Calculated properties

compound & space group & system & observed & theory & result \\
\hline
Fe2CoNi & P4/mmm & (110)-oriented surface, film thickness 6.1 Å & - & BLYP & magnetic moment 1.99 μB per atom \\
Ge5SnN8 & Pm & - & - & HSE06+D3(BJ)-ATM & calculated widest gap near the Fermi level 2.716 eV; calculated gap between filled and empty levels 2.716 eV \\
W & Im-3m & (111)-oriented surface, film thickness 6.4 Å & work function = 4.47 eV (single crystal, (111) face, clean surface) & PBE & work function 4.09 eV \\
rock salt ZnO & Fm-3m & Sb atom occupying a Zn lattice site (Sb_Zn), 1 of 27 replaced & undoped ZnO (P63mc): band gap = 3.34 eV & PBE & calculated widest gap near the Fermi level 0.624 eV; calculated gap between filled and empty levels 0.000 eV \\
Ga4Te3S & P1 & Zn substituting for Ga (site 4 of 4), 1 in 16 & - & MS2 & calculated widest gap near the Fermi level 0.686 eV; calculated gap between filled and empty levels 0.000 eV \\
1T-SnSe2 & P-3m1 & sheet, 2 layers & - & PBE+D3 & ionization energy 5.94 eV \\
Sc2O3 & R-3 & (11-20) surface, 8.1 Å film & - & PBEsol & surface energy 1.41 J/m² \\
MgZn3Ge4O12 & C2 & - & - & HSE06@PBE & calculated band gap 4.09 eV \\
TiFeS2 & P-3m1 & - & - & LDA & magnetic moment 0.50 μB per atom \\
WMoTe4 & - & freestanding sheet & - & r2SCAN & density of states within about 0.4 eV of the Fermi level 0.199 states/eV per atom \\
KSbS2 & C2/c & (001)-oriented surface, film thickness 11.9 Å & bulk KSbS2 (C2/c): band gap = 1.67 eV (polycrystal, 300 K, database entry flagged as not calculated) & HSE06@PBE & calculated band gap 2.16 eV \\
Ni2GeSi & Pmn21 & (010)-oriented surface, film thickness 5.3 Å & - & PBE & work function 4.66 eV \\
Al4GeO8 & C2/m & - & - & HSE06@PBE & calculated widest gap near the Fermi level 5.510 eV; calculated gap between filled and empty levels 5.510 eV \\
CoNiSi4 & C2/m & (100) surface, 18.7 Å film & - & LDA & density of states within about 0.2 eV of the Fermi level 0.215 states/eV per atom \\
TaWS2Se2 & P3m1 & neutral Se-on-W antisite (Se_W), 24-atom supercell & - & LDA & density of states within about 0.4 eV of the Fermi level 0.492 states/eV per atom \\
FeCo2Pt & Pmmm & - & - & EAM (force field) & lowest optical phonon at the zone centre (negative if imaginary) 74.97 cm⁻¹ \\